Simulation summary

Formula & Symmetry & System & Method & Remark & Result & lab value \\
\hline
hexagonal MoP & P$\bar{6}$m2, hexagonal & - & DFT-LDA & - & average volume per atom 13.9 Å^3/atom & volume = 14.35 Å³/atom (diffraction) \\
orthorhombic Ta$_{3}$Ti & Cmmm, orthorhombic & - & r²SCAN & - & N(E) within ~0.2 eV of E$_{F}$ 1.534 states/eV per atom; average Fermi velocity 3.478 10⁵ m/s & - \\
InGaO3 & R3c & +1.6% biaxial strain in the (11-20) plane & GGA-PBEsol & - & average volume per atom 11.3 Å^3/atom & unstrained InGaO3 (P63/mmc): volume = 11.42 Å³/atom (diffraction) \\
tetragonal In2AuAlSb4 & P-4m2 & - & GGA-PBE & - & average volume per atom 33.1 Å^3/atom & - \\
cubic Ni & Fm$\bar{3}$m, cubic & - & GGA-PBEsol & - & average volume per atom 10.4 Å^3/atom & volume = 10.94 Å³/atom (293 K, diffraction) \\
tetragonal Pb$_{2}$FeTaO$_{6}$ & P4/mmm, tetragonal & - & SevenNet-0 (machine-learned potential) & not the ground state; without LO-TO splitting & highest-frequency Γ mode without LO–TO splitting 650 cm⁻¹ & - \\
ZnAl2SnO6 & P-3m1 & - & PBE+D3(BJ) & - & length of lattice vector a 3.113 angstrom; c lattice constant 13.50 angstrom; ρ 4.895 g/cm^3; average nearest-neighbor distance 1.898 angstrom; shortest Zn–neighbor distance in the first coordination shell 2.120 angstrom; distance from zinc to the furthest atom in its first coordination sphere 2.120 angstrom & - \\
ScIn4GaN6 & C2/m & -2.4% biaxial strain in the (001) plane & GGA-PBEsol & - & distance from indium to the furthest atom in its first coordination sphere 2.389 angstrom; strain perpendicular to the (001) plane 2.404 % & - \\
monoclinic Hf$_{6}$CoNi$_{3}$Si$_{6}$ & Cm, monoclinic & - & PW91 & - & computed energy gap 0.00 eV & - \\
trigonal GeSiC$_{2}$ & P$\bar{3}$m1, trigonal & - & rev-vdW-DF2 & - & E$_{form}$ 0.50 eV atom⁻¹ & - \\
Cs2TiBr3I3 & R3m & - & SevenNet-l3i5 (machine-learned potential) & without LO-TO splitting & highest-frequency Γ mode without LO–TO splitting 217 cm⁻¹ & - \\
trigonal Zr$_{2}$HfS$_{6}$ & P$\bar{3}$m1, trigonal & - & GGA-PBE & - & E$_{form}$ -1.25 eV atom⁻¹ & - \\
delta-NbN & - & - & GGA-PBE & - & average volume per atom 10.8 Å^3/atom & volume = 10.47 Å³/atom (diffraction) \\
cubic CsRbIn$_{2}$Cl$_{6}$ & F$\bar{4}$3m, cubic & - & r²SCAN & - & ρ 3.326 g/cm^3; average nearest-neighbor distance 2.845 angstrom; length of lattice vector a 10.97 angstrom; In-site bond length averaged over the 6 nearest neighbours 2.742 angstrom & - \\
tetragonal ZrSe$_{2}$ & P4$_{2}$/nmc, tetragonal & - & GFN1-xTB (tight binding) & - & average volume per atom 23.8 Å^3/atom & - \\
NaBiTi2O6 & R3 & - & WC & - & computed minimum direct band gap 2.818 eV & Na0.5Bi0.5TiO3 (alloy, R3c): optical gap = 3.03 eV (ceramic, direct-gap Tauc plot, UV-visible Tauc plot) \\